PdSe5SF2 in P1 was studied in evGW@r2SCAN, where its theoretical band gap equals 2.2 eV. Sr2IrRhZn4 in Amm2 (+1.12% shear strain between [001] and [100]) was studied in HISS, where its theoretical band gap equals 0.0 eV. trigonal Cs2CuNiCl6 in P-3m1 was studied in PBEsol (remark: doubtful: the cell isn't fully relaxed), where its theoretical band gap equals 0.0 eV. rhombohedral K2TeI6 in R-3 was studied in HSE12s, where its theoretical band gap equals 2.2 eV. Experimentally, K2TeI6 (P21/c) has an optical gap of 1.38 eV (optical). V7InN2 in P4/mmm was studied in HSE06, where its theoretical band gap equals 0.0 eV. monoclinic K2Ag3Br5 in C2/m was studied in HSE06, where its theoretical band gap equals 3.2 eV. Within r²SCAN, orthorhombic Ta2Zn in Fmmm ([010] axis strained uniaxially by -1%) is found to have a theoretical band gap of 0.0 eV. Within LDA, triclinic C18H14O2Se2 in P-1 is found to have a theoretical band gap of 0.8 eV. monoclinic NiVO4 in P2/c (at the lattice parameters of FeVO4) was studied in BLYP, where its theoretical band gap equals 0.0 eV. Sn3SiC in Ima2 was studied in PBEsol, where its theoretical band gap equals 0.0 eV. monoclinic TlGeTe3 in P21/m (at a pressure of 1 GPa) was studied in OFR2, where its theoretical band gap equals 0.0 eV. Within r²SCAN, tetragonal PbGeAs2 in I-42d (at a pressure of 1 GPa) (remark: doubtful: the gap is so narrow that the bands may be crossed or inverted) is found to have a theoretical band gap of 0.1 eV. orthorhombic IrB2 in Pmmn (at a pressure of 5 GPa) was studied in r²SCAN, where its theoretical band gap equals 0.0 eV. NaAgTa2N4 in P1 (at 8 GPa) was studied in MGGAC, where its theoretical band gap equals 1.9 eV. rhombohedral AcCd2BiO6 in R3 (-3.6% biaxial (0001) strain at constant perpendicular cell length) was studied in HSE06, where its theoretical band gap equals 2.5 eV. Within rVV10, monoclinic C25H23NS in C2 is found to have a theoretical band gap of 1.9 eV. Sr2TaNO3 in Immm (+1.5% biaxial strain in the (001) plane) was studied in r²SCAN, where its theoretical band gap equals 1.1 eV. AuCl3 in P21/c was studied in rev-vdW-DF2, where its theoretical band gap equals 1.0 eV. orthorhombic Fe2CoB2 in Immm was studied in r²SCAN, where its theoretical band gap equals 0.0 eV. Within HSE06+D3(BJ), C3Se8 in P-1 (at 1 GPa) is found to have a theoretical band gap of 1.7 eV. monoclinic Hg2Tl4SeO in P2/m was studied in PBEsol, where its theoretical band gap equals 0.0 eV. hexagonal V5Ni in P63/mmc (applied [1-100]–[0001] shear of +1.8%) was studied in r²SCAN, where its theoretical band gap equals 0.0 eV. Mo2V2STe7 in P3m1 (-0.5% uniaxial strain along [0001]) was studied in TASK, where its theoretical band gap equals 0.0 eV. Within TASK, trigonal Ga3Se2S in P3m1 (biaxially strained by +0.75% in the (0001) plane) (remark: doubtful: the cell may not be fully relaxed) is found to have a theoretical band gap of 2.0 eV. Within r²SCAN, monoclinic Ag3InP2O8 in C2/m (biaxially strained by +1.5% in the (001) plane) is found to have a theoretical band gap of 1.7 eV. Within HSE06, monoclinic TiPtS3Se in Pm is found to have a theoretical band gap of 1.2 eV. tetragonal ordered Ta0.5Nb0.5W0.5Mo0.5 in P4222 was studied in TM, where its theoretical band gap equals 0.0 eV. Within v2-sregTM, trigonal MgHg5S3Te3 in P3m1 is found to have a theoretical band gap of 0.0 eV. Within vdW-DF-C09, CoAgCu3 in R3m is found to have a theoretical band gap of 0.0 eV. trigonal Ge3Si2C in P3m1 (at a pressure of 6 GPa) was studied in HSE06, where its theoretical band gap equals 0.0 eV. hexagonal Ir4Co5Ni in P-6m2 was studied in LDA (VWN), where its theoretical band gap equals 0.0 eV. rhombohedral Ge5Si8C in R3m (biaxially strained by -3% in the (0001) plane) was studied in r²SCAN, where its theoretical band gap equals 0.0 eV.